First-principles data

- LaPt2Cu2 [P4/mmm]: DFT (r2SCAN) V/N 19 Å³/atom
- VTa [P4/nmm]: MACE-MPA-0 (machine-learned potential) V/N 16 Å³/atom
- Ti₄NbVSi₄ [P4/m]: WC V/N 15 Å³/atom
- RuAl₇ [Pmmm]: PET-OMAD-S (machine-learned potential) V/N 15 Å³/atom
- Al₃P₂As [Imm2]: DFT (r2SCAN) V/N 21 Å³/atom
- Sr₂SBr₂ [R-3m]: PET-OMAD-S+D3(BJ) (machine-learned potential) V/N 30 Å³/atom
- Sn₂Ge₂S₃Se [Cm], +1% biaxial strain in the (001) plane: DFT (PBEsol) V/N 23 Å³/atom
- La₆MoO₁₂ [R-3], +0.75% biaxial strain in the (10-10) plane: MACE-MPA-0 (machine-learned potential) V/N 16 Å³/atom
- Sr₂CdO₃ [P-3m1]: SevenNet-0 (machine-learned potential) V/N 16 Å³/atom
- Ba3Al2 [P-3m1]: TM V/N 40 Å³/atom
- MgCdZnS₃ [Cm]: PET-OMAD-S (machine-learned potential) V/N 22 Å³/atom
- Mg₃ZnSeTe₃ [Cm]: DFT (r2SCAN) V/N 31 Å³/atom
- CaYCuS₃ [C2/m]: DFT (r2SCAN) V/N 21 Å³/atom
- Ag₂CdSiS₂Se₂ [Fmm2]: hybrid DFT (HSE06) V/N 24 Å³/atom
- LaCuNiGe₂ [I-4m2]: r2SCAN+rVV10 V/N 18 Å³/atom
- ordered In₀.₈Al₀.₂Sb [R3m]: TM V/N 33 Å³/atom
- HfNiBi [F-43m], -3% biaxial strain in the (110) plane: mBEEF V/N 19 Å³/atom
- Ba2LiAuO4 [P4/mmm]: CAM-B3LYP V/N 16 Å³/atom
- CuSc2AsS2 [I-4m2]: r2SCAN+D3(BJ)+SOC V/N 23 Å³/atom
- MnPt3O6 [Cmmm]: hybrid DFT (HSE06) (remark: not the ground state) V/N 11 Å³/atom
- In₄S₃ [R-3m]: DFT (PBEsol) V/N 23 Å³/atom
- Zr₃O [P6₃22]: r2SCAN+rVV10 V/N 18 Å³/atom [experimental value: Zr3O (R-3c): volume = 17.83 Å³/atom (diffraction)]
- Zr3S5Se [Cm]: rVV10 V/N 24 Å³/atom
- MnNi [P-6m2]: DFT (r2SCAN) (remark: not the ground state; doubtful) V/N 10 Å³/atom [experimental value: MnNi (P4/mmm): volume = 11.89 Å³/atom (diffraction)]